How well do first-principles methods describe LiIrGa2 (Fm-3m)?

Volume. Calculations give 13.29 Å³/atom with LDA, 13.58 Å³/atom with PET-OMAD-S (machine-learned potential), 14.2 Å³/atom with PBE, 13.69 Å³/atom with r²SCAN, 13.97 Å³/atom with MACE-MPA-0 (machine-learned potential), 13.54 Å³/atom with AM05, 15.08 Å³/atom with BLYP, 14.22 Å³/atom with PW91, 13.76 Å³/atom with PET-MAD-S 1.6 (machine-learned potential), 14.21 Å³/atom with PET-OMat-S (machine-learned potential), 13.49 Å³/atom with revTPSS, 14.21 Å³/atom with SevenNet-0 (machine-learned potential), 13.56 Å³/atom with r2SCAN+rVV10 and 13.61 Å³/atom with PBEsol. Experiment gives 13.53 Å³/atom (diffraction).

Lattice constant a. Calculations give 6.016 Å with PBEsol, 6.102 Å with PBE and 6.03 Å with r²SCAN. Experiment gives 6.032 Å (295 K, powder X-ray diffraction) and 6.004 Å (diffraction).

Superconducting temperature. Calculations give 3.7 K with isotropic Eliashberg theory in PBEsol and 3.9 K with anisotropic Eliashberg theory in PBEsol. Experiment gives 2.94 K (by heat capacity, on a polycrystal).